DFT results

SrHfO3 [P4mm]
functional: DFT (PBEsol)
average volume per atom: 13.8 Å³/atom

GeSi7 [R3], +1.6% biaxial strain in the (0001) plane
functional: DFT (r2SCAN)
theoretical bandgap: 0.00 eV

Ta2Be intermetallic [I4/mcm]
functional: DFT (PBE)
density of states N(E) averaged over approximately EF ± 0.2 eV: 0.692 states/eV per atom

tantalum tin sulfide (TaSnS4), two-dimensional (2D) nanosheet, +2.4% biaxial strain in its plane
functional: DFT (PBE)
remark: doubtful
strain energy: 9.439 meV/atom

Dy2NiGa12 [P4/nbm]
functional: DFT (PBE)
average volume per atom: 18.5 Å³/atom

hafnium zirconium nitride (HfZrN2) [P4/mmm]
functional: DFT (PBE)
Debye characteristic temperature from elastic data: 562.3 K

fluorite-type cobalt disilicide [Fm-3m]
functional: GFN1-xTB (tight binding)
average volume per atom: 13.7 Å³/atom
experiment: volume = 12.87 Å³/atom (diffraction)

Heusler AlRu2Ti
functional: MACE-MPA-0 (machine-learned potential)
ΔEf: -0.78 eV/atom

B2NP [R3m]
functional: DFT (r2SCAN)
electron band mass: 0.40 m0

B6N5Sb [P-62m]
functional: GFN1-xTB (tight binding)
average volume per atom: 10.2 Å³/atom

Pb2ZrTiO6 [Pmm2]
functional: DFT (PBEsol)
remark: without LO-TO splitting
top zone-centre optical mode: 714 cm-1

In2GeSiO7 [Cm], +0.8% biaxial strain in the (100) plane
functional: DFT (PBEsol)
strain energy: 0.761 meV/atom
mean in-plane stress σ∥ (positive = tensile): 1.434 GPa

sodium mercury fluoride (Na2HgF4) [I4/mmm], at 2 GPa
functional: DFT (PBEsol)
directionally averaged hole effective mass (harmonic mean): 0.810 m0

barium scandium hafnium oxide (BaSc2HfO6) [I-42m]
functional: SevenNet-0 (machine-learned potential)
average volume per atom: 13.1 Å³/atom

LiMgNiF6 [P-31c]
functional: DFT (r2SCAN)
magnetic moment per atom: 0.11 μ_B/atom

K3TeF [Pm-3m]
functional: DFT (PBEsol)
average volume per atom: 28.5 Å³/atom

hexagonal InNi2
functional: DFT (r2SCAN)
density of states N(E) averaged over approximately EF ± 0.2 eV: 0.650 states/eV per atom

rocksalt titanium nitride [Fm-3m], +0.75% biaxial strain in the (001) plane
functional: r²SCAN+rVV10
density of states N(E) averaged over approximately EF ± 0.2 eV: 0.412 states/eV per atom
mean magnitude of the group velocity on the Fermi surface: 7.232 10⁵ m/s
strain energy: 2.199 meV/atom
mean in-plane stress σ∥ (positive = tensile): 5.007 GPa

ZnPbSSe [P3m1]
functional: DFT-LDA
remark: doubtful: the gap is so narrow that the bands may be inverted
directionally averaged hole effective mass (harmonic mean): 0.264 m0

3C-silicon carbide, -0.5% biaxial strain in the (111) plane
functional: DFT (PBEsol)
average volume per atom: 10.3 Å³/atom
experiment: unstrained SiC (F-43m): volume = 10.35 Å³/atom (diffraction)

Pb5S4Se [C2/m], +3% biaxial strain in the (001) plane, other dimensions held
functional: DFT (PBE)
strain energy: 17.45 meV/atom
mean in-plane stress σ∥ (positive = tensile): 3.239 GPa

bismuth vanadium sulfide (BiVS4) [P-6m2], +1.6% uniaxial strain along [11-20]
functional: PBE+D3(BJ)
density of states N(E) averaged over approximately EF ± 0.2 eV: 0.715 states/eV per atom
DOS spin polarization near EF: -18.37 %
largest local magnetic moment (spin contribution): 0.854 Bohr magnetons
strain energy: 1.466 meV/atom
longitudinal stress in uniaxial tension (+) or compression (−): 1.232 GPa

lanthanum antimonide (La2Sb) [I4/mmm]
functional: PW91
average volume per atom: 33.5 Å³/atom
experiment: volume = 32.32 Å³/atom (diffraction)

SnSSe, two-dimensional (2D) nanosheet
functional: hybrid DFT (HSE06)
theoretical lowest direct band-gap energy E_dir: 2.249 eV